Simulation summary

Calculations on InB3N4 (Cm) with AM05 yield an atomic volume of 10.4 A^3/atom.
With DFT-r2SCAN, we obtain for AgCu7O4 (C2/m, no. 12) an atomic volume of 13.5 A^3/atom.
With SevenNet-l3i5 (machine-learned potential), we obtain for TcPdO4 (P21/c) an atomic volume of 11.4 A^3/atom.
Calculations on Ga2Al2N3P (Cm) with DFT-PBEsol yield an atomic volume of 13.0 A^3/atom.
With DFT-HSE06, we obtain for Ti2Mn3Au (P6_3/mmc, no. 194) an atomic volume of 13.6 A^3/atom.
With rVV10, we obtain for C5H4N2O3Se2 (P-1, no. 2) (external pressure of 2 GPa) an atomic volume of 10.8 A^3/atom.
With DFT-r2SCAN, we obtain for strontium peroxide (SrO2) (I4/mmm, no. 139) (external pressure of 12 GPa) an atomic volume of 12.6 A^3/atom. In experiments on SrO2 (I4/mmm) at ambient pressure, the volume is 13.76 Å³/atom (diffraction).
Calculations on CoNi7 (Fm-3m, no. 225) (under biaxial strain of -1% in the (001) plane) with DFT (LDA) yield an atomic volume of 9.9 A^3/atom.
Calculations on PbGeTeO6 (P-6c2, no. 188) with DFT-PBEsol yield an atomic volume of 13.7 A^3/atom.
With MACE-MPA-0 (machine-learned potential), we obtain for ScWCr (Imma, no. 74) an atomic volume of 16.7 A^3/atom.
With DFT-r2SCAN, we obtain for K2BrI (P4/mmm) an atomic volume of 40.7 A^3/atom.
With SevenNet-0 (machine-learned potential), we obtain for TiMoTaO6 (P-31c, no. 163) (-3% [11-20] uniaxial strain) an atomic volume of 11.7 A^3/atom.
Calculations on platinum (Pt) (R-3m, no. 166) with MS-B86bl yield an atomic volume of 15.0 A^3/atom. Experimentally, Pt (Fm-3m) has a volume of 15.08 Å³/atom (diffraction).
With PET-MAD-S 1.6+D3(BJ) (machine-learned potential), we obtain for LaAlTeSe (Pm) (-2.25% uniaxial strain along [010]) an atomic volume of 27.2 A^3/atom.
With rev-vdW-DF2, we obtain for Zr3S2Se2Te2 (P-3m1, no. 164) (ordered P-3m1 structure with 17% unlike-atom pairs) an atomic volume of 25.8 A^3/atom.
With HSEsol, we obtain for Ba3MnBi2O9 (P-3m1, no. 164) an atomic volume of 14.3 A^3/atom.
Calculations on LiCo2IO6 (R3) (+0.75% biaxial strain in the (10-10) plane) with DFT-PBEsol yield an atomic volume of 9.7 A^3/atom.
Calculations on Ni5S (C2/m, no. 12) with WC yield an atomic volume of 10.7 A^3/atom.
Calculations on C2H4N2Se2 (P2_1/c, no. 14) with r2SCAN+D3(BJ) yield an atomic volume of 13.4 A^3/atom.
Calculations on CGeSi3 (C2/m, no. 12) with DFT-PBEsol yield an atomic volume of 16.3 A^3/atom.
Calculations on SnZrO3 (Amm2) with AM05 yield an atomic volume of 14.4 A^3/atom.
With SCAN, we obtain for Mn3Sn2S2 (R-3m, no. 166) (remark: doubtful: it relaxed to a cell whose proportions differ from the given one's by over 8%) an atomic volume of 18.9 A^3/atom.
With PET-OMat-S (machine-learned potential), we obtain for Pb3Ge5Se2Te6 (Cm) an atomic volume of 30.2 A^3/atom.
With HSE03, we obtain for FeAu2In (Pmmm, no. 47) (+1.5% [100] uniaxial strain) (remark: doubtful: it relaxed to a cell whose proportions differ from the given one's by over 8%) an atomic volume of 17.9 A^3/atom.